{"compound": "Mo2SeTe3", "space_group": "P3m1", "system": "+1.6% uniaxial strain along [0001], other dimensions held", "method": "GW (G0W0@PBEsol)", "calculated lowest direct band-gap energy E_dir [eV]": 1.135}
{"compound": "VS2", "system": "sheet, +3% uniaxial strain in its plane, at right angles to a shortest lattice vector, other dimensions held", "method": "r²SCAN", "DOS within ~0.2 eV of EF [states/eV per atom]": 0.824, "uniaxial membrane stress (negative in compression) [N/m]": 2.625}
{"compound": "HfO2", "space_group": "Pca21", "system": "-2% biaxial strain in the (001) plane", "method": "PET-MAD-S 1.6 (machine-learned potential)", "E_strained − E_unstrained [meV atom⁻¹]": 14.01, "average in-plane stress (σxx + σyy)/2 (tensile > 0) [GPa]": -10.38}
{"compound": "FeB-type YNi", "method": "GGA-PBE", "average volume per atom [Å³ per atom]": 20.3, "experiment": "volume = 20.34 Å³/atom (diffraction)"}
{"compound": "SnHg3S4", "space_group": "P4/mmm", "method": "DFT-LDA", "calculated E_gap [eV]": 0.00}
{"compound": "ordered BiSbS1.5Te1.5", "space_group": "R3m", "system": "+2% biaxial strain in the (001) plane", "method": "PBE+D3(BJ)", "calculated lowest direct band-gap energy E_dir [eV]": 0.333}
{"compound": "AlInGa4P4As2", "space_group": "Cm", "system": "+2% biaxial strain in the (100) plane", "method": "r²SCAN", "me* [m_e]": 0.20}
{"compound": "ordered Na0.75Li0.25AlO2", "space_group": "C2", "system": "on the lattice of LiCu3Al4O8", "method": "HSEsol", "calculated lowest direct band-gap energy E_dir [eV]": 5.819}
{"compound": "Ba2VGaO5", "space_group": "Ima2", "method": "r²SCAN", "largest local magnetic moment (spin contribution) [Bohr magnetons]": 1.820}
{"compound": "K5CuSe3", "space_group": "P-62m", "method": "GGA-PBE", "calculated E_gap [eV]": 0.64}
{"compound": "MoAg", "space_group": "Cmmm", "method": "GGA-PBEsol", "a-axis length [Å]": 3.716, "b [Å]": 3.743, "cell length c [Å]": 4.512, "crystallographic density Dx [g/cm³]": 10.79, "average distance from each atom to its closest neighbor [Å]": 2.637}
{"compound": "ordered W0.5Mo0.5O3", "space_group": "P4/mmm", "system": "P4/mmm order with 67% unlike pairs", "method": "r²SCAN", "relative energy E_rel (reference: Fm-3m ordering) [meV atom⁻¹]": -0.431}
{"compound": "Ru3Co", "space_group": "Pmm2", "method": "GGA-PBEsol", "average volume per atom [Å³ per atom]": 12.6}
{"compound": "Sr2RuNbO6", "space_group": "P4/mmm", "system": "-2% uniaxial strain along [001]", "method": "GGA-PBE", "DOS within ~0.2 eV of EF [states/eV per atom]": 0.226, "spin polarization around the Fermi energy [%]": 13.03, "largest local magnetic moment (spin contribution) [Bohr magnetons]": 0.204}
{"compound": "wurtzite GaN", "system": "+1% biaxial strain in the (0001) plane", "method": "r²SCAN", "E_strained − E_unstrained [meV atom⁻¹]": 3.120, "average in-plane stress (σxx + σyy)/2 (tensile > 0) [GPa]": 4.329}
{"compound": "Fe2Ga", "space_group": "Cmmm", "method": "GGA-PBEsol", "crystallographic density Dx [g/cm³]": 8.490, "average distance from each atom to its closest neighbor [Å]": 2.389, "a-axis length [Å]": 4.042, "b [Å]": 7.009, "cell length c [Å]": 2.505, "mean bond length between the Ga site and its 14 nearest neighbours [Å]": 2.629}
{"compound": "ZrSnSe4", "system": "sheet, -1.2% biaxial strain in its plane", "method": "PW91", "DOS within ~0.2 eV of EF [states/eV per atom]": 0.194}
{"compound": "ordered Co2Hf0.5Zr0.5Si2", "space_group": "C2/m", "system": "-3% uniaxial strain along [100], other dimensions held", "method": "GGA-PBEsol", "DOS within ~0.2 eV of EF [states/eV per atom]": 0.535, "E_strained − E_unstrained [meV atom⁻¹]": 14.60, "uniaxial stress (tension positive) [GPa]": -11.76}
{"compound": "CrI2", "space_group": "P21", "method": "SCAN", "remark": "doubtful", "orientationally averaged effective hole mass (harmonic average) [m_e]": 2.105}
{"compound": "TaNbAsP", "space_group": "Imm2", "method": "GGA-PBEsol", "a-axis length [Å]": 3.361, "b [Å]": 3.389, "cell length c [Å]": 11.46, "crystallographic density Dx [g/cm³]": 9.659, "average distance from each atom to its closest neighbor [Å]": 2.541, "shortest P–neighbor distance in the first coordination shell [Å]": 2.513}
{"compound": "GeSnO3", "space_group": "Amm2", "method": "GW (G0W0@PBE)", "calculated E_gap [eV]": 2.12}
{"compound": "ScIn2AlO6", "space_group": "Cm", "system": "-2% biaxial strain in the (010) plane", "method": "SevenNet-0+D3(BJ) (machine-learned potential)", "E_strained − E_unstrained [meV atom⁻¹]": 8.093, "average in-plane stress (σxx + σyy)/2 (tensile > 0) [GPa]": -5.506}
{"compound": "GaScO3", "space_group": "Cm", "method": "DFT-LDA", "remark": "doubtful: it includes the strain energy of another functional's geometry", "enthalpy of formation [eV/atom]": -2.95}
{"compound": "Nb", "space_group": "Im-3m", "method": "GGA-PBEsol", "DOS within ~0.2 eV of EF [states/eV per atom]": 1.473, "average vF [10⁵ m/s]": 5.758}